First-principles data

formula  space group  case  theory  remark  volume [Å³ per atom]  expt.
Au5In2Sn2  P-3m1, #164  -  PBEsol+D3(BJ)  -  20  -
MgHg3SeSTe2  Cm  -  DFT (PBEsol)  doubtful: two programs disagree under PBEsol  30  -
hcp Fe  -  spins parallel  r2SCAN meta-GGA  doubtful: it relaxed to a cell whose proportions differ from the given one's by over 8%  12  Fe (Im-3m): volume 11.70 Å³/atom (8 K, diffraction)
Ag3TaS3Te  R3m, #160  -  MACE-MPA-0 (machine-learned potential)  -  31  -